Computed values

HfSn2Se6 (space group R-3) | HSE06+D3(BJ) | calculated bandgap energy: 0.68 eV
Y₂SiTe (space group I4₁/amd) | HSE06 | calculated bandgap energy: 0.00 eV
ordered Mg₀.₅Cd₀.₅PtIn (space group P4̄m2), (001) in-plane biaxial strain of -1% | HSEsol | calculated bandgap energy: 0.00 eV
pyrite-type GeO₂ | HISS | calculated bandgap energy: 4.36 eV; vs lab value: GeO2 (rutile, P42/mnm): band gap 4.68 eV
Nb₆MoRh (space group Cmmm) | HISS | calculated bandgap energy: 0.00 eV
Li₃AgCl₄ (space group R3m) | GW (G0W0@HSE06) | calculated bandgap energy: 5.54 eV
Y₃AuZn₂ (space group P3̄m1) | PBEsol+U | calculated bandgap energy: 0.00 eV
In3Al2AsSb4 (space group R3m), at 3 GPa | M08-HX | calculated bandgap energy: 2.90 eV
BeZn2Te3 (space group P3m1) | evGW@r2SCAN | calculated bandgap energy: 3.08 eV
La₂PdZnAs₂O₂ (space group P4̄m2) | HSEsol+SOC | calculated bandgap energy: 0.00 eV
ceria (CeO2) (space group Fm-3m), -4.5% biaxial strain in the (110) plane | HSE06 | calculated bandgap energy: 3.56 eV; vs lab value: unstrained CeO2 (Fm-3m): band gap 3.2 eV (approximate value)
Ti₂FeIr₂NiAl₂ (space group P4̄m2) | PBEsol | calculated bandgap energy: 0.00 eV
ordered Si₀.₅Sn₀.₅ (space group I2₁3) | HSE06 | calculated bandgap energy: 0.00 eV
WSnS₂Se₂ (space group P6̄m2) | LDA | calculated bandgap energy: 0.00 eV
TiSiO4 (space group I41md) | HSE06 | calculated bandgap energy: 3.43 eV
CaBi₂ZrO₆ (space group R3), under an applied pressure of 3 GPa | PBEsol | calculated bandgap energy: 3.10 eV
BiGaO₃ (space group Cm), (001) in-plane biaxial strain of +1% | MGGAC | calculated bandgap energy: 2.91 eV
YZnGa (space group P63mc) | HSE06 | calculated bandgap energy: 0.00 eV
MoPd6Zn (space group P4/mmm) | HSE06 | calculated bandgap energy: 0.00 eV
KFeF6 (space group R-3m) | B3LYP | calculated bandgap energy: 3.93 eV
Mg2OS (space group Cm) | evGW0@r2SCAN | calculated bandgap energy: 4.40 eV
AgAlSe₂ (space group P4̄m2), (001) in-plane biaxial strain of +1.2% | M06-SX | calculated bandgap energy: 1.97 eV; vs lab value: unstrained AgAlSe2 (I-42d): band gap 2.55 eV
VCrNi₈ (space group P4/m), (001) in-plane biaxial strain of -2.4% | HSE06 | calculated bandgap energy: 0.00 eV
CsTaOCl₄ (space group C2) | HSE06 | calculated bandgap energy: 4.35 eV
GaTaO₄ (space group Cmmm) | QSGW | calculated bandgap energy: 4.70 eV; vs lab value: GaTaO4 (P2/c): band gap 4.61 eV (powder, diffuse reflectance)
AuInSb (space group R3̄m) | HSE06 | calculated bandgap energy: 0.00 eV
Hg₅Zn₂Te₇ (space group I4̄m2) | HSE06 | calculated bandgap energy: 0.44 eV
Ca2AgGa (space group P4/mmm) | HSE06 | calculated bandgap energy: 0.00 eV
TaNi6Cd (space group P4/mmm) | BEEF-vdW | calculated bandgap energy: 0.00 eV
Ti3C (space group R-3c) | PBEsol+U | calculated bandgap energy: 0.00 eV
Y₃CuSi₂Al₃ (space group P6̄2m), in the Y₃CuGa₂Al₃ lattice | r2SCAN | calculated bandgap energy: 0.00 eV
Ti₂HfRh₃ (space group P4/mmm) | HSE06 | calculated bandgap energy: 0.00 eV